Simulation summary

Formula & Symmetry & Case & Functional & Result & experiment \\
\hline
monoclinic PtNi$_{3}$GeSi$_{3}$ & Pm, No. 6 & - & MACE-MPA-0 (machine-learned potential) & Hill-averaged shear modulus G$_{H}$ 65.68 GPa; VRH Young's modulus 172.9 GPa & - \\
trigonal MgCdPI & P3m1, No. 156 & - & PET-OMAD-S+D3(BJ) (machine-learned potential) & Hill-averaged shear modulus G$_{H}$ 9.15 GPa; VRH Young's modulus 24.99 GPa; single-crystal elastic constant C11 74.26 GPa; single-crystal elastic constant C12 40.52 GPa; single-crystal elastic constant C13 10.33 GPa; single-crystal elastic constant C33 38.61 GPa & - \\
cubic SrZrO$_{3}$ & Pm-3m, No. 221 & - & DFT (LDA) & Hill-averaged shear modulus G$_{H}$ 102.1 GPa; VRH Young's modulus 257.4 GPa; single-crystal elastic constant C11 387.9 GPa; single-crystal elastic constant C12 75.01 GPa; single-crystal elastic constant C44 76.18 GPa & SrZrO3 (perovskite, Pnma): Young's modulus 169.5 GPa (ceramic, pressureless sintered, nanoindentation) \\
cubic NiTiF$_{6}$ & Fm-3m, No. 225 & - & DFT-PBE & Hill-averaged shear modulus G$_{H}$ 39.47 GPa; VRH Young's modulus 103.1 GPa; single-crystal elastic constant C11 208.5 GPa; single-crystal elastic constant C12 28.89 GPa; single-crystal elastic constant C44 21.08 GPa; largest local magnetic moment (spin contribution) 1.728 Bohr magnetons & - \\
rhombohedral Sn$_{4}$Ge$_{5}$C & R3m, No. 160 & - & PET-MAD-S 1.6 (machine-learned potential) & Hill-averaged shear modulus G$_{H}$ 20.23 GPa; VRH Young's modulus 54.10 GPa; single-crystal elastic constant C11 76.80 GPa; single-crystal elastic constant C12 49.23 GPa; single-crystal elastic constant C13 32.91 GPa; single-crystal elastic constant C33 116.4 GPa & - \\
rhombohedral NaCu$_{3}$OS & R3m, No. 160 & - & MACE-MPA-0 (machine-learned potential) & Hill-averaged shear modulus G$_{H}$ 4.89 GPa; VRH Young's modulus 14.17 GPa; single-crystal elastic constant C11 48.87 GPa; single-crystal elastic constant C12 39.97 GPa; single-crystal elastic constant C13 43.07 GPa; single-crystal elastic constant C33 62.07 GPa & - \\
rhombohedral Na$_{3}$AsS$_{3}$ & R3c, No. 161 & - & SevenNet-0 (machine-learned potential) & Hill-averaged shear modulus G$_{H}$ 9.04 GPa; VRH Young's modulus 23.53 GPa; single-crystal elastic constant C11 36.04 GPa; single-crystal elastic constant C12 17.02 GPa; single-crystal elastic constant C13 14.03 GPa; single-crystal elastic constant C33 22.42 GPa & - \\
Au2CuIn3Sn6 & P3m1 & - & PET-OMat-S (machine-learned potential) & Hill-averaged shear modulus G$_{H}$ 10.28 GPa; VRH Young's modulus 28.79 GPa; single-crystal elastic constant C11 58.40 GPa; single-crystal elastic constant C12 43.41 GPa; single-crystal elastic constant C13 41.45 GPa; single-crystal elastic constant C33 62.67 GPa & - \\
fluorite-type PtGa$_{2}$ & Fm-3m, No. 225 & - & MACE-MPA-0 (machine-learned potential) & Hill-averaged shear modulus G$_{H}$ 16.64 GPa; VRH Young's modulus 47.01 GPa; single-crystal elastic constant C11 104.2 GPa; single-crystal elastic constant C12 82.25 GPa; single-crystal elastic constant C44 22.02 GPa & - \\
trigonal Sn$_{4}$Ge$_{7}$Si & P3m1, No. 156 & - & GFN1-xTB (tight binding) & Hill-averaged shear modulus G$_{H}$ 16.00 GPa; VRH Young's modulus 44.39 GPa; single-crystal elastic constant C11 78.75 GPa; single-crystal elastic constant C12 56.99 GPa; single-crystal elastic constant C13 51.49 GPa; single-crystal elastic constant C33 117.7 GPa & - \\
Mg2Bi & I4/mmm & - & SevenNet-l3i5 (machine-learned potential) & Hill-averaged shear modulus G$_{H}$ 8.91 GPa; VRH Young's modulus 24.95 GPa; relative energy E$_{rel}$ (reference: P6/mmm structure) -58.94 meV per atom; polycrystalline Poisson's ratio ν (Hill average) 0.399; polycrystalline longitudinal sound velocity 3.097 km s⁻¹; transverse acoustic velocity v$_{T}$ in polycrystalline form 1.268 km s⁻¹ & - \\
L12 LuAl$_{3}$ & - & - & MACE-MPA-0 (machine-learned potential) & Hill-averaged shear modulus G$_{H}$ 61.58 GPa; VRH Young's modulus 147.0 GPa; single-crystal elastic constant C11 145.5 GPa; single-crystal elastic constant C12 47.22 GPa; single-crystal elastic constant C44 71.60 GPa; polycrystalline Poisson's ratio ν (Hill average) 0.194 & - \\
rhombohedral Li$_{4}$AgCuP$_{2}$ & R3m, No. 160 & - & PET-MAD-S 1.6 (machine-learned potential) & Hill-averaged shear modulus G$_{H}$ 30.84 GPa; VRH Young's modulus 79.72 GPa; single-crystal elastic constant C11 121.8 GPa; single-crystal elastic constant C12 47.45 GPa; single-crystal elastic constant C13 19.11 GPa; single-crystal elastic constant C33 161.4 GPa & - \\
monoclinic PtAgAu$_{2}$ & P2/m, No. 10 & - & MACE-MPA-0 (machine-learned potential) & Hill-averaged shear modulus G$_{H}$ 34.53 GPa; VRH Young's modulus 95.84 GPa; polycrystalline Poisson's ratio ν (Hill average) 0.388; polycrystalline longitudinal sound velocity 3.351 km s⁻¹; transverse acoustic velocity v$_{T}$ in polycrystalline form 1.436 km s⁻¹; Debye temperature (elastic) 186.9 K & - \\
trigonal GeSi$_{2}$C$_{3}$ & P3m1, No. 156 & constrained to the PbSi$_{2}$C$_{3}$ lattice & DFT-PBE & Hill-averaged shear modulus G$_{H}$ 129.5 GPa; VRH Young's modulus 262.1 GPa; single-crystal elastic constant C11 286.3 GPa; single-crystal elastic constant C12 10.97 GPa; single-crystal elastic constant C13 -10.92 GPa & - \\
cubic PbS & Fm-3m, No. 225 & constrained to the PbSe lattice & DFT (LDA) & Hill-averaged shear modulus G$_{H}$ 30.71 GPa; VRH Young's modulus 74.17 GPa; single-crystal elastic constant C11 103.3 GPa; single-crystal elastic constant C12 11.73 GPa; single-crystal elastic constant C44 23.38 GPa & unstrained PbS (Fm-3m): shear modulus 31.9 GPa (295 K, Voigt-Reuss-Hill average of measured elastic constants), Young's modulus 70.2 GPa (300 K, from measured sound speeds, ultrasonic pulse-echo); unstrained PbS (cubic, Fm-3m): C12 29.8 GPa, C44 24.8 GPa; unstrained PbS (rock salt, Fm-3m): C11 127 GPa (300 K) \\
LiAu3 & Pm-3m & - & RPBE & Hill-averaged shear modulus G$_{H}$ 22.01 GPa; VRH Young's modulus 60.95 GPa; single-crystal elastic constant C11 103.3 GPa; single-crystal elastic constant C12 80.11 GPa; single-crystal elastic constant C44 33.79 GPa; polycrystalline Poisson's ratio ν (Hill average) 0.384 & - \\
trigonal GaAlBAs$_{3}$ & P3m1, No. 156 & - & PET-MAD-S 1.6 (machine-learned potential) & Hill-averaged shear modulus G$_{H}$ 53.54 GPa; VRH Young's modulus 131.6 GPa; single-crystal elastic constant C11 149.0 GPa; single-crystal elastic constant C12 46.30 GPa; single-crystal elastic constant C13 33.33 GPa; single-crystal elastic constant C33 208.0 GPa & - \\
cubic Ag$_{2}$PdSn & F-43m, No. 216 & - & MACE-MPA-0 (machine-learned potential) & Hill-averaged shear modulus G$_{H}$ 13.69 GPa; VRH Young's modulus 39.05 GPa; single-crystal elastic constant C11 89.21 GPa; single-crystal elastic constant C12 87.00 GPa; single-crystal elastic constant C44 40.49 GPa; polycrystalline Poisson's ratio ν (Hill average) 0.426 & - \\
ZrTi3Si4 & Pmmm & - & PET-MAD-S 1.6 (machine-learned potential) & Hill-averaged shear modulus G$_{H}$ 51.40 GPa; VRH Young's modulus 135.3 GPa; polycrystalline Poisson's ratio ν (Hill average) 0.317; polycrystalline longitudinal sound velocity 6.407 km s⁻¹; transverse acoustic velocity v$_{T}$ in polycrystalline form 3.319 km s⁻¹; Debye temperature (elastic) 444.2 K & - \\
zinc-blende ZnO & - & - & PET-MAD-S 1.6+D3(BJ) (machine-learned potential) & Hill-averaged shear modulus G$_{H}$ 38.32 GPa; VRH Young's modulus 105.9 GPa; single-crystal elastic constant C11 172.3 GPa; single-crystal elastic constant C12 138.8 GPa; single-crystal elastic constant C44 65.96 GPa & ZnO (P63mc): shear modulus 45.5 GPa (298 K, isotropic average from single-crystal elastic constants), Young's modulus 123.5 GPa (ceramic, pore-free) \\
rhombohedral Sb$_{2}$RuFeO$_{6}$ & R3, No. 146 & - & PET-OMat-S (machine-learned potential) & Hill-averaged shear modulus G$_{H}$ 15.21 GPa; VRH Young's modulus 41.33 GPa; single-crystal elastic constant C11 117.6 GPa; single-crystal elastic constant C12 71.33 GPa; single-crystal elastic constant C13 9.50 GPa; single-crystal elastic constant C33 66.81 GPa & - \\
WAs & I41md & - & PET-OMAD-S (machine-learned potential) & Hill-averaged shear modulus G$_{H}$ 74.24 GPa; VRH Young's modulus 199.4 GPa; single-crystal elastic constant C11 304.2 GPa; single-crystal elastic constant C12 204.2 GPa; single-crystal elastic constant C13 166.8 GPa; single-crystal elastic constant C33 249.4 GPa & - \\
diamond-cubic Ge & Fd-3m & - & DFT (LDA) & Hill-averaged shear modulus G$_{H}$ 55.07 GPa; VRH Young's modulus 132.0 GPa; single-crystal elastic constant C11 127.9 GPa; single-crystal elastic constant C12 45.32 GPa; single-crystal elastic constant C44 66.76 GPa & shear modulus 54.8 GPa, Young's modulus 129 GPa, C11 128.9 GPa (single crystal, 298 K), C12 48.2 GPa (single crystal, 298 K, adiabatic), C44 67.1 GPa (single crystal, 298 K) \\
rhombohedral Nb$_{5}$CN$_{4}$ & R-3m, No. 166 & - & PET-OMAD-S (machine-learned potential) & Hill-averaged shear modulus G$_{H}$ 140.1 GPa; VRH Young's modulus 362.8 GPa; single-crystal elastic constant C11 469.9 GPa; single-crystal elastic constant C12 184.1 GPa; single-crystal elastic constant C13 231.7 GPa; single-crystal elastic constant C33 420.1 GPa & - \\
Ru3O8 & Cmmm & - & MACE-MPA-0 (machine-learned potential) & Hill-averaged shear modulus G$_{H}$ 98.75 GPa; VRH Young's modulus 259.2 GPa; polycrystalline Poisson's ratio ν (Hill average) 0.312; polycrystalline longitudinal sound velocity 7.894 km s⁻¹; transverse acoustic velocity v$_{T}$ in polycrystalline form 4.125 km s⁻¹; Debye temperature (elastic) 613.8 K & - \\
cubic ordered Zr$_{0.25}$Ti$_{0.75}$N & Pm-3m, No. 221 & - & MACE-MPA-0 (machine-learned potential) & Hill-averaged shear modulus G$_{H}$ 133.5 GPa; VRH Young's modulus 339.6 GPa; single-crystal elastic constant C11 496.6 GPa; single-crystal elastic constant C12 123.2 GPa; single-crystal elastic constant C44 106.4 GPa; polycrystalline Poisson's ratio ν (Hill average) 0.272 & - \\
Th3Pb2 & P4/mbm & - & SevenNet-l3i5 (machine-learned potential) & Hill-averaged shear modulus G$_{H}$ 21.18 GPa; VRH Young's modulus 57.94 GPa; single-crystal elastic constant C11 98.30 GPa; single-crystal elastic constant C12 60.84 GPa; single-crystal elastic constant C13 65.73 GPa; single-crystal elastic constant C33 79.40 GPa & - \\
hexagonal Li$_{8}$TiO$_{6}$ & P6$_{3}$cm, No. 185 & - & DFT (LDA) & Hill-averaged shear modulus G$_{H}$ 53.65 GPa; VRH Young's modulus 133.1 GPa; single-crystal elastic constant C11 150.6 GPa; single-crystal elastic constant C12 57.77 GPa; single-crystal elastic constant C13 51.35 GPa & - \\
tetragonal GaSi$_{2}$VO$_{8}$ & I-4m2, No. 119 & - & SevenNet-l3i5 (machine-learned potential) & Hill-averaged shear modulus G$_{H}$ 72.67 GPa; VRH Young's modulus 196.2 GPa; single-crystal elastic constant C11 370.4 GPa; single-crystal elastic constant C12 139.8 GPa; single-crystal elastic constant C13 148.2 GPa; single-crystal elastic constant C33 351.5 GPa & - \\
tetragonal Na$_{3}$AsSe$_{4}$ & P-42$_{1}$c, No. 114 & - & PET-OMat-S (machine-learned potential) & Hill-averaged shear modulus G$_{H}$ 9.16 GPa; VRH Young's modulus 23.71 GPa; single-crystal elastic constant C11 31.74 GPa; single-crystal elastic constant C12 13.02 GPa; single-crystal elastic constant C13 13.33 GPa; single-crystal elastic constant C33 29.71 GPa & - \\
MgMn3S4 & P-4m2 & - & SevenNet-0 (machine-learned potential) & Hill-averaged shear modulus G$_{H}$ 17.82 GPa; VRH Young's modulus 48.23 GPa; highest phonon frequency at q = 0 for the cell used in the calculation 306.7 cm-1; polycrystalline Poisson's ratio ν (Hill average) 0.353; polycrystalline longitudinal sound velocity 5.176 km s⁻¹; transverse acoustic velocity v$_{T}$ in polycrystalline form 2.465 km s⁻¹ & - \\